{"formula": "TiV2MoO6 (titanium vanadium molybdenum oxide)", "sg": "R3, #146", "xc": "r²SCAN+U", "me* in the ab plane [m_0]": 16}
{"formula": "C11H9F3N2O3", "sg": "P-1, #2", "xc": "r²SCAN+rVV10", "electron eff. mass (10° off the (100) normal) [m_0]": 5.6, "electron effective mass at 5° from the b axis [m_0]": 7.7}
{"formula": "PbVF5 (lead vanadium fluoride)", "sg": "I4/m, #87", "xc": "r²SCAN+U", "electron effective mass along c [m_0]": 3.4}
{"formula": "AgVF5 (silver vanadium fluoride)", "sg": "C2/c, #15", "xc": "r²SCAN+U", "conduction-band effective mass along b [m_0]": 7.8, "electron effective mass along c [m_0]": 13}
{"formula": "IMgNZn", "sg": "Pnma, #62", "xc": "r2SCAN", "conduction-band effective mass along b [m_0]": 0.20, "electron effective mass along c [m_0]": 0.27, "a-axis electron effective mass [m_0]": 0.32}
{"formula": "B2C2Mg", "sg": "Pnnm, #58", "xc": "r2SCAN", "a-axis electron effective mass [m_0]": 0.33, "electron effective mass along c [m_0]": 0.77, "conduction-band effective mass along b [m_0]": 2.5}
{"formula": "LiSbOS", "sg": "Pca21", "xc": "r²SCAN+rVV10", "a-axis electron effective mass [m_0]": 0.17, "electron effective mass along c [m_0]": 0.96, "conduction-band effective mass along b [m_0]": 39}
{"formula": "YCuS2 (yttrium copper sulfide)", "sg": "P2/m, #10", "xc": "r2SCAN", "electron m* at 13° relative to [10−1] [m_0]": 0.40, "electron m* at 7° relative to [101] [m_0]": 0.49, "conduction-band effective mass along b [m_0]": 0.72}
{"formula": "LiCa4F10 (lithium calcium fluoride)", "sg": "C2/m, #12", "xc": "r2SCAN", "a-axis electron effective mass [m_0]": 6.2, "conduction-band effective mass along b [m_0]": 7.7}
{"formula": "β-InSe", "measured": "InSe (layered, R3m): electron mass 0.081 m_e (along c, cyclotron resonance); InSe (γ, R3m): electron mass 0.141 m_e (in the basal plane, cyclotron resonance)", "xc": "r²SCAN+rVV10", "me* in the ab plane [m_0]": 0.15, "electron effective mass along c [m_0]": 0.097}
{"formula": "Tl3Y2BiSe6 (thallium yttrium bismuth selenide)", "sg": "C2/m, #12", "xc": "r²SCAN+rVV10", "conduction-band effective mass along the [10−1] axis [m_0]": 0.15, "electron m* at 6° relative to [101] [m_0]": 0.40, "conduction-band effective mass along b [m_0]": 0.41}
{"formula": "Ge2HfNa2O7", "sg": "P-1, #2", "xc": "r2SCAN", "conduction-band effective mass at 15° from the normal to the (001) plane [m_0]": 0.43, "electron effective mass at 12° from the a axis [m_0]": 0.45, "electron effective mass at 16° from the b axis [m_0]": 0.50}
{"formula": "AsCa2Cl", "sg": "C2/c, #15", "xc": "r²SCAN+rVV10", "conduction-band effective mass at 8° from the normal to the (001) plane [m_0]": 0.42, "conduction-band effective mass along b [m_0]": 0.48, "electron effective mass at 8° from the a axis [m_0]": 0.51}
{"formula": "AtBi3O4", "sg": "P4/mmm, #123", "xc": "r2SCAN", "me* in the ab plane [m_0]": 0.14, "electron effective mass along c [m_0]": 0.62}
{"formula": "CaNi2O5", "sg": "Pmmn, #59", "xc": "r²SCAN+U", "a-axis electron effective mass [m_0]": 0.54, "electron effective mass along c [m_0]": 4.5, "conduction-band effective mass along b [m_0]": 4.9}
{"formula": "CaCdHP", "sg": "P63mc, #186", "xc": "r2SCAN", "me* in the ab plane [m_0]": 0.53, "electron effective mass along c [m_0]": 0.44}
{"formula": "O12Rb2SnTe3", "sg": "R-3m, #166", "xc": "r2SCAN", "me* in the ab plane [m_0]": 0.33, "electron effective mass along c [m_0]": 0.30}
{"formula": "I2PbSbY", "sg": "P3m1, #156", "xc": "r²SCAN+rVV10", "me* in the ab plane [m_0]": 0.50}
{"formula": "MnTa2(P2O7)3", "sg": "P21/c", "xc": "r²SCAN+U", "conduction-band effective mass along b [m_0]": 3.4, "conduction-band effective mass at 17° from the normal to the (001) plane [m_0]": 8.5, "electron effective mass at 17° from the a axis [m_0]": 31}
{"formula": "PbCeV2O8 (lead cerium vanadium oxide)", "sg": "I-4m2, #119", "xc": "r2SCAN", "electron effective mass along c [m_0]": 16}
{"formula": "HgN3", "sg": "P21/c", "xc": "r²SCAN+rVV10", "conduction-band effective mass along b [m_0]": 1.2, "electron m* at 14° relative to [101] [m_0]": 1.6, "electron m* at 19° relative to [10−1] [m_0]": 3.6}
{"formula": "Tl2PbFeBr6", "sg": "P-1", "xc": "r²SCAN+U+rVV10", "conduction-band effective mass 10° off the ac-plane normal [m_0]": 1.3, "effective electron mass at 10° to the c direction [m_0]": 1.6, "electron effective mass at 7° from the a axis [m_0]": 1.9}
{"formula": "BaLaAgSe3", "sg": "Cmcm", "xc": "r²SCAN+rVV10", "a-axis electron effective mass [m_0]": 0.51, "conduction-band effective mass along b [m_0]": 1.0, "electron effective mass along c [m_0]": 1.1}
{"formula": "ZnCm2(SO4)2(TeO3)2", "sg": "P-1, #2", "xc": "r2SCAN", "electron m* at 2° relative to [11−1] [m_0]": 3.5, "electron effective mass at 21° from the a axis [m_0]": 14}
{"formula": "Ca2Mg3H10 (calcium magnesium hydride)", "sg": "C2/m, #12", "xc": "r2SCAN", "conduction-band effective mass along b [m_0]": 0.48, "effective electron mass at 15° to the c direction [m_0]": 0.90, "electron eff. mass (15° off the (100) normal) [m_0]": 2.0}
{"formula": "CsCdPuSe3 (cesium cadmium plutonium selenide)", "sg": "Cmcm, #63", "xc": "r²SCAN+rVV10", "electron effective mass along c [m_0]": 1.9, "a-axis electron effective mass [m_0]": 5.7}
{"formula": "H6NO4P", "sg": "I-42d, #122", "xc": "r2SCAN", "me* in the ab plane [m_0]": 0.51, "electron effective mass along c [m_0]": 0.54}
{"formula": "C11H15N5OS2", "sg": "P-1, #2", "xc": "r²SCAN+rVV10", "electron m* at 16° relative to [1−11] [m_0]": 16, "electron m* at 12° relative to [11−1] [m_0]": 22}
{"formula": "Sr3TcH7 (strontium technetium hydride)", "sg": "P63/mmc, #194", "xc": "r2SCAN", "me* in the ab plane [m_0]": 1.1, "electron effective mass along c [m_0]": 0.78}
{"formula": "Fr2MnTe2", "sg": "Ibam", "xc": "r²SCAN+rVV10", "a-axis electron effective mass [m_0]": 0.31, "conduction-band effective mass along b [m_0]": 0.32, "electron effective mass along c [m_0]": 0.32}
{"formula": "β-CdO4U", "xc": "r2SCAN", "electron effective mass along c [m_0]": 7.2, "conduction-band effective mass along b [m_0]": 13, "a-axis electron effective mass [m_0]": 32}
{"formula": "C15H13N3", "sg": "P-1, #2", "xc": "r²SCAN+rVV10", "electron effective mass at 11° from the b axis [m_0]": 5.4, "electron m* at 25° relative to [1−11] [m_0]": 9.1, "electron m* at 11° relative to [10−1] [m_0]": 13}